Crystal & Space group & System & Method & Result & lab value \\
\hline
Y$_6$SnGeC$_2$ & Fm-3m & - & WC & density of states within about 0.2 eV of the Fermi level 0.409 states/eV per atom & - \\
LiAuSb$_2$ & C2/m & - & r2SCAN & density of states within about 0.2 eV of the Fermi level 0.377 states/eV per atom; mean Fermi velocity 7.300 10⁵ m/s & - \\
VWCuPt & Pmmm & - & BEEF-vdW & density of states within about 0.2 eV of the Fermi level 1.051 states/eV per atom; mean Fermi velocity 3.310 10⁵ m/s & - \\
Y$_3$Mg$_2$In & P4/mmm & - & r2SCAN & density of states within about 0.2 eV of the Fermi level 0.908 states/eV per atom; Drude plasma energy (mean over directions) 3.402 eV; Drude plasma energy (in the basal plane) 3.617 eV; Drude plasma energy (along c) 2.926 eV; resistivity times mean free path, ρλ (mean over directions) 16.56 10⁻¹⁶ Ω m²; resistivity times mean free path, ρλ (in the basal plane) 14.45 10⁻¹⁶ Ω m² & - \\
Zr$_3$AlC & Pm-3m & - & SCAN+rVV10 & density of states within about 0.2 eV of the Fermi level 0.433 states/eV per atom & - \\
TiPdGe & P-62m & +1% uniaxial strain along [11-20] & r2SCAN & density of states within about 0.2 eV of the Fermi level 0.449 states/eV per atom; energy relative to the unstrained cell 0.602 meV/atom; uniaxial stress, positive in tension 1.493 GPa & - \\
Lu$_3$SnC & Pm-3m & - & LDA & density of states within about 0.2 eV of the Fermi level 0.406 states/eV per atom & - \\
orthorhombic BaNi$_2$P$_4$ & - & - & r2SCAN & density of states within about 0.2 eV of the Fermi level 0.294 states/eV per atom & - \\
Fr2CuBr5 & P4/mmm & - & r2SCAN & density of states within about 0.2 eV of the Fermi level 0.558 states/eV per atom & - \\
L10 NiPt & - & - & HSE06 & density of states within about 0.2 eV of the Fermi level 0.350 states/eV per atom; spin polarisation near the Fermi level -36.82 %; largest spin moment on one atom 1.325 μB & Ni0.5Pt0.5 (alloy, Fm-3m): ordered moment = 0.28 μB (for Ni, magnetic diffuse neutron scattering) \\
beta-molybdenum monoboride & - & +3.6% biaxial strain in the (100) plane & WC & density of states within about 0.2 eV of the Fermi level 0.497 states/eV per atom; mean Fermi velocity 5.488 10⁵ m/s & - \\
NiCuAl & Amm2 & - & PBEsol & density of states within about 0.2 eV of the Fermi level 0.365 states/eV per atom; shear modulus (Hill average) 59.59 GPa; Young's modulus (Hill average) 155.7 GPa; Poisson's ratio (Hill average) 0.306; longitudinal speed of sound in a polycrystal 5.949 km/s; transverse speed of sound in a polycrystal 3.145 km/s & - \\
Ba$_2$Rh$_2$Zn & R-3m & -1.6% biaxial strain in the (0001) plane & r2SCAN+SOC & density of states within about 0.2 eV of the Fermi level 0.657 states/eV per atom & - \\
PtAu$_2$Cu & Cmmm & - & HSE06 & density of states within about 0.2 eV of the Fermi level 0.258 states/eV per atom; mean Fermi velocity 9.140 10⁵ m/s; shear modulus (Hill average) 43.96 GPa; Young's modulus (Hill average) 121.4 GPa; Poisson's ratio (Hill average) 0.381; longitudinal speed of sound in a polycrystal 3.635 km/s & - \\
HfPd$_3$Au$_2$ & Cmmm & - & optB86b-vdW & density of states within about 0.2 eV of the Fermi level 0.332 states/eV per atom & - \\
Cu$_2$In & Cmcm & +1.5% biaxial strain in the (001) plane, other dimensions held & r2SCAN & density of states within about 0.2 eV of the Fermi level 0.271 states/eV per atom; energy relative to the unstrained cell 3.531 meV/atom; mean in-plane stress, positive in tension 2.393 GPa & - \\